Computed values

rhombohedral CSi4 in R3m was studied in GFN1-xTB (tight binding), where its volume equals 17.5 Å³ per atom.
Within DFT (PBE), orthorhombic RuIrNiCu in Pmm2 (-1% uniaxial strain along [100]) is found to have a volume of 12.9 Å³ per atom.
Within PBE+D3(BJ), Janus SnSSe in P3m1 is found to have a volume of 24.0 Å³ per atom.
hexagonal LiMgPt4 in P-6 (+1.2% biaxial strain in the (0001) plane) was studied in DFT (PBEsol), where its volume equals 14.9 Å³ per atom.
Within SevenNet-l3i5 (machine-learned potential), orthorhombic BaSrZr2O6 in Imm2 (-1.2% uniaxial strain along [001]) is found to have a volume of 14.8 Å³ per atom.
Within PET-OMAD-S+D3(BJ) (machine-learned potential), trigonal Cd2ZnCl6 in P-3m1 is found to have a volume of 22.1 Å³ per atom.
Within DFT (PBEsol), Ba2TiSnO6 in P4/mmm (at 2.5 GPa) is found to have a volume of 13.1 Å³ per atom.
Within PET-OMat-S (machine-learned potential), InN (indium(III) nitride) is found to have a volume of 16.1 Å³ per atom. In the lab, it shows a volume of 15.39 Å³/atom (diffraction).
ZrS2 in I41/amd was studied in PET-MAD-S 1.6 (machine-learned potential), where its volume equals 24.0 Å³ per atom.
Within MACE-MPA-0 (machine-learned potential), hexagonal BaTl2 in P6_3/mmc is found to have a volume of 35.4 Å³ per atom.
tetragonal Ni9Pt2Mn in P4/mmm was studied in MACE-MPA-0 (machine-learned potential), where its volume equals 12.0 Å³ per atom.
Within DFT (PBE), PbZrO3 in Pnma is found to have a volume of 14.3 Å³ per atom. As measured, PbZrO3 (Pbam) has a volume of 14.25 Å³/atom (300 K, diffraction).
monoclinic Pb3C2Ge in Cm was studied in DFT (r2SCAN), where its volume equals 22.7 Å³ per atom.
rhombohedral Ni3Ag3Sn2 in R3m (at 20 GPa) was studied in DFT (PBEsol), where its volume equals 13.7 Å³ per atom.
hexagonal Nb4AlC3 in P6_3/mmc was studied in PET-OMAD-S (machine-learned potential), where its volume equals 12.7 Å³ per atom.
Within DFT (LDA), hexagonal Ni6GaSn in P-6m2 (+1.2% biaxial strain in the (0001) plane) is found to have a volume of 11.6 Å³ per atom.
orthorhombic Ni3Cu3Sn2 in Amm2 (-4.5% biaxial strain in the (001) plane) was studied in DFT (PBE), where its volume equals 13.3 Å³ per atom.
cubic Zn3O4 in Fd-3m was studied in DFT (PBEsol), where its volume equals 10.6 Å³ per atom.
orthorhombic TiZrGe in Cmcm (+2.4% biaxial strain in the (001) plane) was studied in PET-MAD-S 1.6 (machine-learned potential), where its volume equals 19.0 Å³ per atom.
Within DFT (LDA), orthorhombic PtNi2 in Cmcm is found to have a volume of 11.8 Å³ per atom.
trigonal ordered Ga0.5Al0.5Bi in P3m1 (+1% biaxial strain in the (0001) plane) was studied in DFT (PBEsol), where its volume equals 32.3 Å³ per atom.
rhombohedral CrBr3 (chromium(III) bromide) in R-3 was studied in r2SCAN+rVV10, where its volume equals 26.5 Å³ per atom. Experiment gives it a volume of 25.74 Å³/atom (diffraction).
monoclinic NiFe in C2/m (+0.75% biaxial strain in the (001) plane) was studied in SevenNet-l3i5 (machine-learned potential), where its volume equals 11.5 Å³ per atom. When unstrained NiFe (P4/mmm) is measured, the volume is 11.49 Å³/atom (diffraction).
Within DFT (PBEsol), Mg2SSe in R3m is found to have a volume of 24.3 Å³ per atom.
tetragonal SrCaRu2O6 in I-42m (-1.6% biaxial strain in the (001) plane) was studied in DFT (PBEsol), where its volume equals 11.3 Å³ per atom.
Within EAM (force field), orthorhombic NiAg3 in Cmmm is found to have a volume of 15.9 Å³ per atom.
rhombohedral Al2NP in R3m was studied in AM05, where its volume equals 15.0 Å³ per atom.
Within PBE+D3(BJ), trigonal TiVS3Se in P3m1 is found to have a volume of 18.1 Å³ per atom.
Within DFT (PBEsol), tetragonal ordered Na0.6Li0.4F in I4/mmm is found to have a volume of 10.9 Å³ per atom.
Within MACE-MPA-0+D3(BJ) (machine-learned potential), hexagonal B4N3As in P-6m2 is found to have a volume of 12.0 Å³ per atom.
tetragonal BaSnZr2O6 in P4/mmm was studied in DFT (PBEsol), where its volume equals 14.4 Å³ per atom.
monoclinic La2In2N3F3 in Pm was studied in DFT (r2SCAN), where its volume equals 16.2 Å³ per atom.